First-principles data

Mg₆S₅Te in Cm was studied in DFT-PBEsol, where its bulk modulus equals 52 GPa. Pb₆STe₅ in P3̄m1 was studied in DFT-PBEsol, where its bulk modulus equals 47 GPa. Within HISS, Al₅GaP₅As in Cm is found to have a calculated band gap of 2.49 eV. Within SevenNet-l3i5 (machine-learned potential), InP in P42/mnm is found to have a volume of 28.0 Å³/atom. Measurements on InP (F-43m) find a volume of 25.27 Å³/atom (diffraction). AcLi₂BSe₄ in I4̄2m was studied in PET-OMat-S+D3(BJ) (machine-learned potential), where its bulk modulus equals 60 GPa. Within DFT-HSE06, ordered Ge₀.₆₂₅Si₀.₃₇₅ in Cm (+2% (010) biaxial strain) is found to have a calculated band gap of 0.85 eV. La2TiNbGe2 in P-4m2 was studied in DFT-PBEsol, where its density of states within about 0.2 eV of the Fermi level equals 1.053 states/eV per atom. B1 yttrium nitride (+1.5% (001) biaxial strain) was studied in DFT-r2SCAN, where its volume equals 15.0 Å³/atom. Experiment gives unstrained YN (Fm-3m) a volume of 14.50 Å³/atom (diffraction). Bi₂CsF₇ in Cmmm ([001] axis strained by +1.5%, remaining dimensions unchanged) was studied in PET-MAD-S 1.6 (machine-learned potential) (remark: without LO-TO splitting), where its highest zone-center phonon frequency equals 448 cm-1. Within DD-RSH-CAM, CdSrOSe in P6₃mc is found to have a calculated band gap of 3.21 eV. Al₄CaAs₄Se in R3m was studied in B3PW91, where its calculated band gap equals 2.33 eV. Within DFT-PBEsol, Na₃HF₂ in Immm (uniaxial strain ε = -0.8% along [001]) is found to have a volume of 12.7 Å³/atom. GaZr₃ in Pmmn was studied in PET-OMAD-S (machine-learned potential), where its lowest optical phonon at the zone centre (negative if imaginary) equals 39.83 cm⁻¹. SnCuS₃ in R3̄ was studied in optB88-vdW, where its density of states within about 0.2 eV of the Fermi level equals 0.690 states/eV per atom. Zn₃Sc in Pm3̄m was studied in DFT (LDA) (remark: doubtful: it includes the strain energy of another functional's geometry), where its formation energy equals -0.24 eV/atom. AlCa₃N₃ in P4/mmm (uniaxial strain ε = +2% along [001]) was studied in DFT-PBEsol, where its density of states within about 0.2 eV of the Fermi level equals 0.375 states/eV per atom, its energy relative to the unstrained cell equals 2.266 meV/atom and its uniaxial stress, positive in tension equals 2.247 GPa. Cd2STe in Pmn21 was studied in DFT (LDA), where its volume equals 28.2 Å³/atom. CoMnTa₄ in I422 was studied in DFT-PBEsol (remark: without LO-TO splitting), where its highest zone-center phonon frequency equals 299 cm-1. Within revM11, tetragonal platinum(II) sulfide (applied [001]–[100] shear of +1.5%) is found to have a calculated smallest direct gap of 7.083 eV. Measurements on PtS (tetragonal, B17, P42/mmc) find a band gap of 0.64 eV (polycrystal, thermal gap, p-type). Within EAM (force field), Pt8NiPd in P4/m (+1.6% biaxial strain in the (001) plane, other dimensions held) is found to have a lowest optical phonon at the zone centre (negative if imaginary) of 70.34 cm⁻¹. Within GW (G0W0 from PBEsol), InK₃Br₄ in I4/mmm is found to have a calculated smallest direct gap of 3.812 eV. ruthenium monosilicide in Pnma (at the lattice parameters of PtSi) was studied in DFT-r2SCAN, where its lowest optical phonon at the zone centre (negative if imaginary) equals 107.8 cm⁻¹. BaAu2 in P6/mmm was studied in DFT-PBEsol, where its lowest optical phonon at the zone centre (negative if imaginary) equals 48.97 cm⁻¹. Within DD-RSH-CAM+SOC, α-zinc pyrovanadate is found to have a calculated smallest direct gap of 5.901 eV.